Simulation summary

Compound, Symmetry, System, Functional, Calculated band gap [eV], measured
ruthenium(VIII) oxide (RuO4), C2/c, [001] axis strained uniaxially by +0.8%, rev-vdW-DF2, 2.34, -
WMoSeTe3, P3m1, "biaxial ε∥ = +1.2%, (0001) plane", PBE0@PBE, 1.59, -
Mn3AuZn2, Cmmm, [001] axis strained uniaxially by +1.6%, r2SCAN+rVV10, 0.00, -
SnGeO4, Cmmm, -, rSCAN, 1.86, -
bismuth selenochloride (BiSeCl), Pnma, constrained to the BiSCl lattice, PBE0@PBE, 2.41, -
rubidium hexachloroplatinate(IV) (Rb2PtCl6), Fm-3m, constrained to the K2PtCl6 lattice, WC, 1.71, -
BaFe2TiO6, R3, -, DFT (PBE), 0.88, -
rhombohedral lanthanum aluminum oxide, -, external pressure of 9 GPa, HSE06 hybrid DFT, 5.38, "LaAlO3 (R-3c) at ambient pressure: band gap 5.6 eV (single crystal, optical measurement)"
BaSrScTaO6, F-43m, -, r2SCAN0, 5.83, -
In4SbBi3, Pmma, Pmma atomic arrangement with 50% mixed pairs, DFT (PBE), 0.00, -
antimony(III) sulfide (Sb2S3), C2/m, -, DFT-LDA, 0.38, "Sb2S3 (orthorhombic): band gap 1.7 eV (0 K, approximate)"
ZrTiCl8, P2, +1.5% biaxial strain in the (001) plane, GW (G₀W₀@PBE), 5.03, -